Simulation summary

[r2SCAN] BaY2CuO5 (space group Pnma, orthorhombic): formation energy = -2.99 eV per atom [measured: formation enthalpy = -2656 kJ/mol (orthorhombic Pnma, 298 K, dissolution calorimetry)]
[r2SCAN] AgAsSe2 (space group R-3m, rhombohedral): formation energy = -0.08 eV per atom [measured: AgAsSe2 (phase not stated): formation enthalpy = -54.4 kJ/mol (298 K, EMF)]
[AM05] B2 ScPt (space group Pm-3m, cubic): formation energy = -1.17 eV per atom [measured: formation enthalpy = -209.6 kJ/mol, or -1.086 eV/atom]
[PBE+D3] Ba2B6O9(OH)4 (space group P2_1, monoclinic): formation energy = -2.32 eV per atom
[RPBE] B2 RuAl (space group Pm-3m, cubic): formation energy = -0.64 eV per atom [measured: formation enthalpy = -120 kJ/mol, or -0.64 eV/atom]
[r2SCAN, corrected for spin-orbit coupling] Au2HfAl (space group Fm-3m, cubic): formation energy = -0.55 eV per atom
[PBEsol] forsterite (Mg2SiO4) (space group Pnma, orthorhombic): formation energy = -2.89 eV per atom [measured: formation enthalpy = -520.02 kcal/mol, or -3.2215 eV/atom (298.15 K)]
[RPA] Heusler Ru2VSi, with r2SCAN cell and atomic positions: formation energy = -0.57 eV per atom
[r2SCAN+D3] BiO(IO3) (space group Pca2_1, orthorhombic): formation energy = -0.83 eV per atom
[LAK] CoGa3 (space group P4_2/mnm, tetragonal): formation energy = -0.07 eV per atom [measured: formation enthalpy = -117.6 kJ/mol (powder, 298 K, direct synthesis calorimetry)]
[LDA] defect chalcopyrite HgIn2Se4: formation energy = -0.42 eV per atom
[PET-OMATPES (a learned potential that was trained on r2SCAN), at its own relaxed structure and not DFT's] pyrite-type NiSe2 (space group Pa-3): formation energy = -0.29 eV per atom [measured: formation enthalpy = -115.5 kJ/mol (298.15 K, direct reaction calorimetry)]